We ran DFT-r2SCAN on the (001) surface of La3Ta2N5S2 [I4/mmm] (top layer S, then La) and found that its computed surface gap is 0.64 eV.
We ran r2SCAN+rVV10 with HSE06 band edges on antisite Te on the Zn sublattice in CdZnTe2 [Cm] (Wyckoff position 2a at (0.49, 0, 0.49), chemical potentials most favourable to the defect) and found that its charge-state +2 formation energy (EF at the VB maximum) is 0.78 eV, its charge-state +1 formation energy (EF at the VB maximum) is 0.89 eV, its charge-state 0 formation energy (EF at the VB maximum) is 1.31 eV, its charge-state -1 formation energy (EF at the VB maximum) is 2.45 eV and its charge-state -2 formation energy (EF at the VB maximum) is 3.89 eV.
We ran DFT-r2SCAN on the (101) surface of SmRu2Ge2 [I4/mmm] (ending in Ge over Ru) and found that its WF is 4.65 eV.
We ran DD-RSH-CAM on antisite Cd on the As sublattice in CaAl2Si2-type BaCd2As2 (remark: further charges may be stable) and found that its trap level Et − Ev (0/−) is 0.93 eV and its trap depth Ec − Et (0/−) is 0.11 eV.
We ran DFT-r2SCAN on Ti migration by the interstitial mechanism in ZnTe [F-43m] (zinc-blende, charge +1, unpaired electrons: 3) and found that its 3D migration barrier is 1.41 eV.
We ran DFT-HSE06 on the (1-11) surface of BiAuCl6 [P-1] (top layer Cl, then half a layer of Au and 3 Cl, from the bulk band edges) and found that its conduction band minimum below the vacuum level is 5.93 eV.
We ran r2SCAN+rVV10 on InRuF6 [C2/m] and found that its monolayer thickness between outermost atomic centers is 2.56 angstrom, its repeat distance per layer in the bulk is 4.03 angstrom and its distance of closest approach between atoms of different layers is 2.77 angstrom.
We ran DFT-HSE06 on a random solid solution of GaAlO3 [R-3c] and found that its computed band gap with SOC is 5.94 eV, its computed min. direct gap is 6.13 eV and its computed Eg bowing factor is 1.90 eV. When GaAlO3 (alloy, R-3c) is measured, the band gap is 6.45 eV (film, XPS energy-loss onset).